Computed values

With TM, we obtain for trigonal MgLaNi₂Bi₂ (P3̄m1) a density of states within about 0.2 eV of the Fermi energy of 0.550 states/eV per atom.
Calculations on Ag7Sn (Fm-3m) (+1.5% biaxial strain in the (111) plane) with r2SCAN+SOC yield a density of states within about 0.2 eV of the Fermi energy of 0.250 states/eV per atom, an energy relative to the unstrained structure of 4.185 meV atom⁻¹ and a mean in-plane stress (negative in compression) of 2.400 GPa.
Calculations on tetragonal In₂SnPb (I4̄m2) (+1% uniaxial strain parallel to [010]) with PBEsol+D3(BJ) yield a density of states within about 0.2 eV of the Fermi energy of 0.540 states/eV per atom.
With r2SCAN+SOC, we obtain for Ba2PtZn (Amm2) (on the lattice of Sr2PtZn) a density of states within about 0.2 eV of the Fermi energy of 0.772 states/eV per atom and an avg. Fermi velocity vF of 3.404 10⁵ m/s.
With r2SCAN, we obtain for rhombohedral SrAu₂Zn (R3̄m) (same cell size and shape as SrRh₂Zn) a density of states within about 0.2 eV of the Fermi energy of 0.368 states/eV per atom, an avg. Fermi velocity vF of 8.250 10⁵ m/s, a direction-averaged Drude plasma frequency of 6.082 eV, an in-plane Drude plasma frequency of 7.037 eV, a Drude plasma energy ħω_p along the c axis of 3.457 eV and an orientationally averaged ρλ figure of merit of 13.29 10⁻¹⁶ Ω m².
Calculations on tetragonal BaCrNiAs₂ (I4̄m2) (under an applied pressure of 4 GPa) with HSE06 (remark: doubtful) yield a density of states within about 0.2 eV of the Fermi energy of 0.178 states/eV per atom, a spin polarization near the Fermi level of 99.99 % and a largest local magnetic moment (spin contribution) of 3.253 μB.
With PBEsol, we obtain for tetragonal CaNiAuSi₂ (I4̄m2) a density of states within about 0.2 eV of the Fermi energy of 0.527 states/eV per atom, a Hill shear modulus of 47.95 GPa, a VRH-averaged elastic modulus E of 126.0 GPa, an elastic tensor component C11 of 176.3 GPa, an elastic tensor component C12 of 56.87 GPa and an elastic tensor component C13 of 90.00 GPa.
With PBEsol, we obtain for Au6Cu (P4/mmm) a density of states within about 0.2 eV of the Fermi energy of 0.283 states/eV per atom.
Calculations on orthorhombic Hf₂CrN₃ (Immm) with HSE06 yield a density of states within about 0.2 eV of the Fermi energy of 0.171 states/eV per atom, a spin polarization near the Fermi level of -11.82 % and a largest local magnetic moment (spin contribution) of 2.929 μB.
Calculations on VF3 (Pm-3m) with PBEsol yield a density of states within about 0.2 eV of the Fermi energy of 0.716 states/eV per atom, an avg. Fermi velocity vF of 1.987 10⁵ m/s, a spin polarization near the Fermi level of 100 % and a largest local magnetic moment (spin contribution) of 1.609 μB.
With WC, we obtain for cubic Mn₂CoSn (F4̄3m) (biaxially strained by -2% in the (111) plane) a density of states within about 0.2 eV of the Fermi energy of 1.318 states/eV per atom and an avg. Fermi velocity vF of 2.101 10⁵ m/s.
With r2SCAN, we obtain for HfZn2Sb (I-4m2) a density of states within about 0.2 eV of the Fermi energy of 0.327 states/eV per atom, an avg. Fermi velocity vF of 5.965 10⁵ m/s, a direction-averaged Drude plasma frequency of 4.551 eV, an in-plane Drude plasma frequency of 4.928 eV, a Drude plasma energy ħω_p along the c axis of 3.682 eV and an orientationally averaged ρλ figure of merit of 16.85 10⁻¹⁶ Ω m².
Calculations on tetragonal CeScSi (I4/mmm) (biaxially strained by -2% in the (001) plane) with HSE06 yield a density of states within about 0.2 eV of the Fermi energy of 0.314 states/eV per atom, a spin polarization near the Fermi level of 46.65 % and a largest local magnetic moment (spin contribution) of 1.234 μB. Experiment gives unstrained CeScSi (P-1) an ordered moment of 1.51 μB (for Ce, 1.5 K, neutron powder diffraction).
Calculations on tetragonal PtAg₈ (I4/mmm) with r2SCAN-L yield a density of states within about 0.2 eV of the Fermi energy of 0.259 states/eV per atom.
With PBEsol, we obtain for HfHgTe2 (R-3m) a density of states within about 0.2 eV of the Fermi energy of 0.215 states/eV per atom and an avg. Fermi velocity vF of 5.468 10⁵ m/s.
With mBEEF, we obtain for cubic Zr₃Ge (Pm3̄m) a density of states within about 0.2 eV of the Fermi energy of 1.019 states/eV per atom and an avg. Fermi velocity vF of 3.756 10⁵ m/s.
With PBEsol, we obtain for Ti4C2SbP (P-6m2) a density of states within about 0.2 eV of the Fermi energy of 0.487 states/eV per atom, a Hill shear modulus of 98.64 GPa, a VRH-averaged elastic modulus E of 248.1 GPa, an elastic tensor component C11 of 272.3 GPa, an elastic tensor component C12 of 124.1 GPa and an elastic tensor component C13 of 107.4 GPa.
Calculations on rhombohedral Zr₂Ir₃Ga₂ (R3̄m) with optB88-vdW yield a density of states within about 0.2 eV of the Fermi energy of 0.322 states/eV per atom.
Calculations on tetragonal AlVGe (P4/nmm) with PBEsol yield a density of states within about 0.2 eV of the Fermi energy of 0.719 states/eV per atom, a Hill shear modulus of 53.24 GPa, a VRH-averaged elastic modulus E of 140.6 GPa, an elastic tensor component C11 of 166.0 GPa, an elastic tensor component C12 of 123.3 GPa and an elastic tensor component C13 of 75.71 GPa.
Calculations on monoclinic W₃Ge₅As (C2) (same cell size and shape as Ta₃Ge₅As) with HISS yield a density of states within about 0.2 eV of the Fermi energy of 0.314 states/eV per atom.
Calculations on rhombohedral Ta₄Cr (R3̄m) with HSE06 yield a density of states within about 0.2 eV of the Fermi energy of 0.804 states/eV per atom.
Calculations on orthorhombic ScInZr₂C₄ (Cmmm) (same cell size and shape as ScInZr₂N₄) with PBEsol yield a density of states within about 0.2 eV of the Fermi energy of 0.516 states/eV per atom.
Calculations on tetragonal V₈Rh (I4/mmm) with PBEsol yield a density of states within about 0.2 eV of the Fermi energy of 1.119 states/eV per atom, a Hill shear modulus of 63.14 GPa, a VRH-averaged elastic modulus E of 172.5 GPa, an elastic tensor component C11 of 335.7 GPa, an elastic tensor component C12 of 148.2 GPa and an elastic tensor component C13 of 161.4 GPa.
Calculations on hexagonal Ta₂WVP₄ (P6̄m2) with HSE06 yield a density of states within about 0.2 eV of the Fermi energy of 0.290 states/eV per atom.